Computed values

DFT (r2SCAN) predicts that SrPb₆Cu₂Se₂S₆ in P1 has a net magnetic moment of 0.0 μB per atom. the study of doping limits (r2SCAN, against HSE06's band edges) gives LiInSiO₄ in Pnma a p-type doping limit above the valence-band top of 1.81 eV and a n-type doping limit below the conduction-band bottom of 0.23 eV. DFT (r2SCAN) gives intermetallic SrRh in Pnma a volume of 27 Å³ per atom. r2SCAN+U gives the magnesium nickel oxide MgNiO₃ in R-3 (element: O) an energy of a vacancy of O in a face of 1.20 eV. a hydrogen-like model (on r2SCAN+rVV10's band mass) predicts that the Mg_Al defect in Zn₂AlSbTe₂ in Cc (remark: a hydrogen-like estimate) has a Mg's acceptor level above the valence-band top of 0.05 eV and a defect's deepest level, from the nearer band edge of 0.05 eV. DFT (r2SCAN) predicts that Sr₂CuSIF₂ in P4/nmm has a calculated band gap of 2.2 eV. r2SCAN+rVV10 gives KBaPdTaO₆ in F-43m a shear modulus of 113 GPa and a Young's modulus of 280 GPa. r2SCAN+rVV10 gives Nb3Sb2Te5 in I-43m a formation energy of -0.5 eV per atom. DFT (r2SCAN) predicts that intermetallic RhIr₂ in Immm has a volume of 14 Å³ per atom. DFT (r2SCAN) predicts that K₂Nb₆P₃S₆ in P-62m has a density of 4.57 g/cm³, an energy above competing phases of 94 meV/atom, a cohesive energy of 5.25 eV/atom and a states at Fermi level of 0.17 per eV per atom. BEEF-vdW, on RPBE's structures predicts that a (101) slab of nickel boride Ni₂B in I4/mcm has an adsorption energy of H by BEEF-vdW of -0.18 eV. DFT (r2SCAN) predicts that NiPd2Si3 in Pnma has a shear modulus of 70 GPa and a Young's modulus of 185 GPa. DFT (r2SCAN) gives a (111) slab of calcium boride CaB₆ in Pm-3m (remark: on (111), nearest to B) a barrier to splitting adsorbed NH3 in r2SCAN of 1.43 eV, a barrier to splitting gaseous NH3 in r2SCAN of 0.56 eV and a transition-state energy for splitting NH3 in r2SCAN of 0.56 eV. r2SCAN+D4 gives LiBiO₂(OH)₂ in C2/m a density of 5.64 g/cm³ and an energy above competing phases of 24 meV/atom. DFT (r2SCAN) predicts that Pb₂TiO₂F₄ in Aea2 has a net magnetic moment of 0.0 μB per atom. r2SCAN+D4 predicts that BS in P-62c has a calculated band gap of 2.5 eV. In the lab, BS (rhombohedral layered r-BS, R-3m) shows a band gap of 3.1 eV (powder, 300 K, UV-visible absorption spectroscopy).